Simulation summary

When the (01-1) surface plane of ordered Hf0.25Ti0.75O2 in P-1, No. 2 is calculated with r2SCAN+rVV10, the surface formation energy is 1.40 J/m².
When the (11-21) surface plane of lanthanum palladium phosphide (La2Pd6P3) in P-62m, No. 189 is calculated with r²SCAN, the surface formation energy is 1.18 J/m².
When Ca16OsSi7O32 in Cm, No. 8 is calculated with r²SCAN, the ρ is 3.29 g/cm3, the ΔE vs. competing phases is 47 meV atom⁻¹ and the cohesive energy is 6.11 eV per atom.
We ran r2SCAN+D3 on the (001) surface of Sm2O2Te in I4/mmm (remark: 4f levels left out) and found that its semilocal ionization energy is 6.24 eV and its electron affinity (semilocal DFT) is 4.41 eV.
When a C interstitial defect (C_i) in Ti-Pd-Cd compound Ti3Pd12Cd in P4/mmm, No. 123 is calculated with BEEF-vdW, the binding energy of a single interstitial C atom is -1.79 eV, the partial atomic volume of a single added C atom is 8.4 Å^3 and the ΔM_tot of the cell on adding one C atom is 0.00 Bohr magnetons.
When yttrium chromium silicide (Y20CrSi11) in Amm2, No. 38 is calculated with r²SCAN, the calculated E_g is 0.00 eV.
When the (10-10) surface plane of 2H-YCuO2 is calculated with the study of adsorption in HSE06+D4 (starting from r2SCAN's structures), the HSE06-D4 adsorption energy of CO is -0.39 eV.
We ran HSE06 on TlZnPO4 in P2_1, No. 4 and found that its total magnetic moment per atom is 0.00 Bohr magnetons per atom.
We ran r²SCAN on ZrCoSiH in P4/nmm and found that its calculated E_g is 0.00 eV.
When the (100) surface plane of magnesium hafnium nitride (MgHf3N4) in Pm-3m, No. 221 is calculated with r²SCAN (remark: on the MgHfN2 side of (100), next to Hf and N), the ΔE‡_diss(H2*, r²SCAN) is 0.46 eV, the energy barrier for dissociating gaseous H2 on the surface (r²SCAN) is 0.328 eV, the r2SCAN dissociative adsorption energy of H2 (adjacent fragments) is -0.04 eV and the H2 dissociation TS energy (r2SCAN) is 0.33 eV.
When the (11-21) surface plane of scandium aluminum boride (ScAl2B6) in P6/mmm, No. 191 is calculated with r²SCAN, the work function φ is 4.09 eV.
We ran r²SCAN on barium palladium arsenide (Ba3PdAs2) in R-3m, No. 166 and found that its enthalpy of formation is -1.17 eV per atom.
When an As dopant on a Se site (As_Se) in NbSeF9 in R3, No. 146 is calculated with r2SCAN+rVV10, against HSE06's band edges, the depth of the defect's deepest level from the nearer band edge is 3.17 eV, the E_C − E_D is 3.17 eV, the acceptor ionisation energy (E_A − E_V) is 3.88 eV, the classical energy barrier to non-radiative capture at the defect is 0.26 eV and the acceptor-related photoluminescence band maximum ħω_max is 1.49 eV.
In the lab, CuAlTe2 (I-42d) shows a band gap of 2.06 eV. When chalcopyrite CuAlTe2 is calculated with HSE06+D3, the calculated E_g is 2.26 eV.
When mercury tin selenide (HgSnSe) in P2_1/m, No. 11 is calculated with HSE06, the calculated E_g is 0.00 eV.
We ran r²SCAN on SrGeO3 in P2_1/c, No. 14 and found that its STH level depth is 2.69 eV and its energy gain upon hole self-trapping is 1.034 eV.
When interstitial Si in Ba2Nb5O9 in P4/mmm is calculated with r²SCAN, the binding energy of a single interstitial Si atom is -5.48 eV, the partial atomic volume of a single added Si atom is 31.6 Å^3 and the ΔM_tot of the cell on adding one Si atom is 1.02 Bohr magnetons.
When Sr2(O2)F2 in C2/m, No. 12 is calculated with HSE06, the calculated smallest direct gap is 5.34 eV and the calculated E_g (with SOC) is 5.03 eV.
When the Mn-Fe-Ga compound Mn2Fe3Ga3 in Cmmm, No. 65 is calculated with r²SCAN, the highest magnetic moment on any atom is 3.08 Bohr magnetons, the saturation magnetization is 1.47 T, the absolute DOS spin polarization at E_F is 26 % and the FM stabilisation energy against the most favourable competing order is 59 meV per magnetic atom.
When Ca3TeO6 in R-3, No. 148 is calculated with r2SCAN+rVV10, the vertical energy gap from the conduction band edge to the next band up is 0.95 eV, the minimum splitting between the top two valence bands near the VBM is 0.02 eV, the effective hole mass m_h* along the direction of smallest mass is 3.59 mₑ, the effective hole mass m_h* along the direction of largest mass is 4.99 mₑ, the splitting between the spin-up and spin-down valence band maxima is 0.00 eV and the vertical energy spacing from the valence band edge to the next band below is 0.16 eV.
When an Au interstitial defect (Au_i) in lanthanum bismuth oxide (La3BiO6) in R-3, No. 148 is calculated with the study of a defect (r2SCAN, against HSE06's band edges), the defect formation enthalpy at mid-gap E_F under the growth conditions most favourable to the defect is 2.56 eV and the gold interstitial defect formation energy relative to the pure element, with the Fermi level at midgap is 2.56 eV.
When murdochite-type Ni6MnO8 is calculated with r2SCAN+U, the ρ is 6.14 g/cm3 and the ΔE vs. competing phases is 1 meV atom⁻¹.
When a P dopant on a C site (P_C) in C6O3N6 in P6_3/m, No. 176 is calculated with the study of a defect in HSE06 (with r2SCAN+rVV10's lattice and size correction), the donor level below the CBM (HSE06) is 1.25 eV, the defect acceptor charge transition level (CTL) relative to E_V from the HSE06 hybrid functional is 3.28 eV and the depth of the deepest CTL from the closest band edge (HSE06 hybrid functional) is 1.25 eV.
When BaNiTeO6 in P312, No. 149 is calculated with r2SCANh, the enthalpy of formation is -1.63 eV per atom.